SOGGA predicts that Hf1 Ni2 Y1 in #123 has a density of states within about 0.2 eV of the Fermi level of 0.841 states/eV per atom, a mean Fermi velocity of 3.822 10⁵ m/s, a shear modulus (Hill average) of 41.32 GPa, a Young's modulus (Hill average) of 111.2 GPa, an elastic constant C11 of 180.5 GPa and an elastic constant C12 of 88.15 GPa.
r2SCAN predicts that Ag1 Cl3 K1 in #167 has a lattice constant a of 7.160 Å, a lattice constant c of 17.27 Å, a density of 3.292 g/cm³, a mean distance to the nearest neighbour of 2.684 Å, a shortest distance from Ag to its first shell of neighbours of 2.538 Å and a longest distance from Ag to its first shell of neighbours of 2.538 Å.
r2SCAN+rVV10 gives wurtzite BeO (-3.6% uniaxial deformation along [1-100]) a volume of 7 Å³/atom. Measurements on unstrained BeO (P63mc) find a volume of 6.90 Å³/atom (diffraction).
HSE06 gives Hf5Fe4Ge in P4/mmm a density of states within about 0.2 eV of the Fermi level of 0.307 states/eV per atom.
LDA predicts that Bi3 S4 in #12 (remark: doubtful: it includes the strain energy of another functional's geometry) has an energy of formation of -0.4 eV/atom.
r2SCAN gives Al3NiPt in P3m1 a volume of 15 Å³/atom.
r2SCAN predicts that Be2 Cd3 S1 Se4 in #119 (-1.5% biaxial strain parallel to (001)) has a calculated band gap of 1.4 eV.
PBEsol+DMFT gives Ag1 Al2 Ni6 in #69 a largest lasting moment of a d shell in the paramagnet of 0.162 μB, a largest instantaneous moment of a d shell of 1.001 μB and a mass enhancement of the quasiparticles of 1.625.
r2SCAN gives Sb2 Zn3 in #12 (+2.4% biaxial strain in (010), no Poisson relaxation) (remark: doubtful: the average over energy may be far from the value at the Fermi level itself, and can even change the other way) a density of states within about 0.2 eV of the Fermi level of 0.025 states/eV per atom.
HSE06+D3 predicts that C4H12Br4FeAs in F-43m has a lattice constant a of 11.17 Å, a density of 2.435 g/cm³, a mean distance to the nearest neighbour of 1.411 Å, a shortest distance from Br to its first shell of neighbours of 2.344 Å and a longest distance from Br to its first shell of neighbours of 2.344 Å.
HSE06 gives Br5 Cl1 Rb2 Sn1 in #107 (remark: doubtful) a hole mass (harmonic mean over directions) of 1.243 m_e.
PET-OMAD-S (machine-learned potential) predicts that Ag2 C3 S3 in #2 has an energy of formation of 0.1 eV/atom.
LDA predicts that Fe2 Ga1 In1 Ru4 in #123 has an energy of formation of 0.1 eV/atom.
LDA predicts that Au2 Np1 Si2 in #139 has a net moment of 0.8 μB/atom.
LDA gives Cu3 Ti2 in #139 (remark: doubtful: it includes the strain energy of another functional's geometry) an energy of formation of 0.0 eV/atom. In experiments on it, the formation enthalpy is -46.8 kJ/mol, or -0.09701 eV/atom (calorimetry).
r2SCAN+D3(BJ) predicts that Br2 I2 Pt1 in #65 has a volume of 30 Å³/atom.
r2SCAN+rVV10 gives ZrPt2S4Se2 in P3m1 a calculated smallest direct gap of 1.138 eV.
PBEsol gives VFe2Ni3 in P4/mmm (+2.4% biaxial strain in the (001) plane) a net moment of 1.1 μB/atom.
LMBJ gives Au2 F8 Sn1 in #2 a calculated band gap of 2.3 eV.
r2SCAN+D4 predicts that CuInSbTe4 in Imma has a density of states within about 0.4 eV of the Fermi level of 0.524 states/eV per atom.
PBEsol predicts that Hg2 S6 Sn1 Zn3 in #5 has a volume of 19 Å³/atom.
r2SCAN gives Al6 Ga1 N8 Sc1 in #156 a volume of 11 Å³/atom.
optB88-vdW+SOC predicts that Ge1 Ir2 Ti1 in #225 (cell parameters taken from FeIr2Ge) has a calculated band gap of 0.0 eV.
r2SCAN predicts that Mg4 Se1 Te4 Zn1 in #8 has an elastic Debye temperature of 211.7 K.